* monoclinic Mg2Zn3CdSe4Te2 [Cm]: r2SCAN+rVV10 average volume per atom 26.6 Å³/atom
* trigonal HgZn7S6Te2 [P3m1], (0001) plane strained biaxially by +1%: PBEsol average volume per atom 22.3 Å³/atom
* Pb4SSe2Te [R3m], +3% biaxial strain in the (11-20) plane: HSE06 average volume per atom 31.1 Å³/atom
* Sn2PbZnSeTe3 [Amm2]: HSE06 average volume per atom 31.4 Å³/atom
* tetragonal Ti2WCu [P4/mmm]: r2SCAN+rVV10 average volume per atom 15.0 Å³/atom
* SrMg2P2 [P-3m1], +1.6% uniaxial strain along [0001]: N12-SX average volume per atom 23.0 Å³/atom
* CsKS [R-3m]: PBEsol+D3(BJ) average volume per atom 35.8 Å³/atom
* orthorhombic DyNi4Sn [Cmmm]: PET-OMat-S (machine-learned potential) average volume per atom 15.2 Å³/atom
* rhombohedral RbIrS2 [R-3m]: LDA average volume per atom 20.0 Å³/atom
* Pb6CdSe7 [I4/mmm]: LC-ωPBE average volume per atom 28.3 Å³/atom
* rhombohedral TaWMoAs3 [R3]: HSE06 average volume per atom 16.3 Å³/atom
* MgAu2Sn [P4/mmm]: MS1 average volume per atom 18.7 Å³/atom
* Sn2CGe [P63mc]: LDA average volume per atom 20.8 Å³/atom
* triclinic RbCdBiBr3Cl3 [P1]: PET-OMAD-S (machine-learned potential) average volume per atom 35.1 Å³/atom
* BeZnSe2 [Pmn21]: PET-OMat-S (machine-learned potential) average volume per atom 20.3 Å³/atom
* monoclinic ordered Al0.75In0.25P [Cm]: PET-OMAD-S (machine-learned potential) average volume per atom 21.6 Å³/atom
* cubic Mg2SiO4 [Fd-3m], (110) plane strained biaxially by +3%: SevenNet-l3i5 (machine-learned potential) average volume per atom 10.1 Å³/atom; vs lab value: unstrained Mg2SiO4 (Fd-3m): volume 9.36 Å³/atom (diffraction)
* cubic MgZrF6 [Fm-3m]: r²SCAN average volume per atom 15.9 Å³/atom
* hexagonal Y2ScAl6 [P6/mmm]: HSE06 average volume per atom 20.0 Å³/atom
* MnP-type WP: PBEsol average volume per atom 14.3 Å³/atom; vs lab value: volume 14.39 Å³/atom (diffraction)
* trigonal Ca3Cu2Zn2P4 [P-3m1], -4.5% uniaxial strain parallel to [0001]: WC average volume per atom 17.8 Å³/atom; vs lab value: unstrained Ca3Cu2Zn2P4 (P-3m1): volume 18.71 Å³/atom (diffraction)
* tetragonal CaMoSe4 [I4_1/a]: r²SCAN average volume per atom 27.9 Å³/atom
* rhombohedral GeAs2S4 [R-3m]: LDA average volume per atom 18.9 Å³/atom
* tetragonal AlBN2 [P-4m2], (110) plane strained biaxially by +1.5%: PET-MAD-S 1.6 (machine-learned potential) average volume per atom 8.2 Å³/atom
* MgAu3 [I4/mmm]: MACE-MPA-0 (machine-learned potential) average volume per atom 17.8 Å³/atom; vs lab value: MgAu3 (Cmcm): volume 16.92 Å³/atom (diffraction)
* orthorhombic RbSc2Cl7 [Cmmm], (001) plane strained biaxially by -3%: r2SCAN+D3(BJ) average volume per atom 24.7 Å³/atom
* NbB4 [P63/mmc]: SCAN average volume per atom 8.7 Å³/atom
* tetragonal CaRh2TlPb [I4mm], under an applied pressure of 5 GPa: HSE06 average volume per atom 21.6 Å³/atom
* hexagonal TlCoCl3 [P6_3/mmc], (10-10) plane strained biaxially by -2.4%: PBEsol average volume per atom 22.0 Å³/atom
* InAl3As4 [Pmm2]: LDA average volume per atom 23.6 Å³/atom
* rhombohedral In3Al4P4As3 [R3m], under an applied pressure of 4 GPa: r2SCAN+D4 average volume per atom 22.4 Å³/atom
* Pt: PET-MAD-S 1.6 (machine-learned potential) average volume per atom 15.4 Å³/atom; vs lab value: volume 15.08 Å³/atom (diffraction)